Simulation summary

With PBE, we obtain for NiAg3In8 (C2) (-0.5% uniaxial strain along [001]) a computed Eg of 0.00 eV.
Calculations on rock-salt ScS (Fm-3m) (+1.5% biaxial strain in the (110) plane) with PBEsol yield a computed Eg of 0.00 eV. In experiments on unstrained ScS (Fm-3m), the band gap is 0 eV (a metal, no gap).
Calculations on BaAl2ZrO6 (R32) (at 4.5 GPa) with GLLB-SC yield a computed Eg of 5.65 eV.
With HSE06, we obtain for cubic SrTiO3 a computed Eg of 3.27 eV. When it is measured, the band gap is 3.1 eV (perovskite, indirect).
With GW (G0W0 from LDA), we obtain for cubic perovskite CaHfO3 (Pm-3m, no. 221) (at p = 12 GPa) a computed Eg of 5.98 eV.
Calculations on rhombohedral BiFeO3 (R3c, no. 161) with PW91 yield a computed Eg of 1.08 eV.
With LAK, we obtain for Al6C5 (C2/m, no. 12) a computed Eg of 0.00 eV.
Calculations on InGa2AlS4 (P3m1, no. 156) with PBE+D3(BJ) yield a computed Eg of 1.05 eV.
With WC, we obtain for PtAuCuAl (Pmmm, no. 47) (at p = 9 GPa) a computed Eg of 0.00 eV.
Calculations on In4SbBi3 (Amm2) (+1.6% uniaxial strain along [010]) with PBEsol yield a computed Eg of 0.00 eV.
With PBEsol, we obtain for β-V2N a computed Eg of 0.00 eV.
Calculations on NaBiTi2O6 (P4/mmm, no. 123) with HSE06 yield a computed Eg of 3.42 eV. As measured, Na0.5Bi0.5TiO3 (alloy, R3c) has an optical gap of 3.03 eV (ceramic, UV-visible).
With PBE, we obtain for Ni2PAs (C2/m, no. 12) (at p = 2 GPa) a computed Eg of 0.00 eV.
Calculations on rhombohedral AgBiSe2 with PBE yield a computed Eg of 0.15 eV. Measurements on AgBiSe2 (P-3m1) find a band gap of 0.6 eV (at an unstated temperature).
Calculations on ideal β-cristobalite GeO2 with r²SCAN yield a computed Eg of 3.39 eV. In experiments on GeO2 (rutile, P42/mnm), the band gap is 4.68 eV.
Calculations on Sc3Al2GaN6 (Pmm2, no. 25) with HSE06 yield a computed Eg of 2.08 eV.
With PBEsol, we obtain for Ga5Al3P4As4 (R3m) (-1% biaxial strain in the (10-10) plane) a computed Eg of 0.92 eV.
Calculations on InGaAsSb (Pmm2, no. 25) (constrained to the InGaPSb lattice) with LDA yield a computed Eg of 0.00 eV.
Calculations on Al2PAs (R3m, no. 160) ([0001]–[1-100] shear strain: +2.4%) with BLYP yield a computed Eg of 1.65 eV.
Calculations on PbCdSSe (R3m, no. 160) (under biaxial strain of -1.5% in the (0001) plane) with r2SCAN+rVV10 yield a computed Eg of 0.88 eV.
With LDA, we obtain for WMo4As4P (Cm) (+2.4% biaxial strain in the (001) plane, other dimensions held) a computed Eg of 0.00 eV.
Calculations on In2AlAs3 (P3m1, no. 156) (uniaxial [11-20] strain of -1.2%) with PBE yield a computed Eg of 0.00 eV.
With PBEsol, we obtain for Cs4TiSe4 (P-43m, no. 215) a computed Eg of 2.15 eV.
With HSE06, we obtain for a 2D slab of BiSbSeTe2 a computed Eg of 1.13 eV.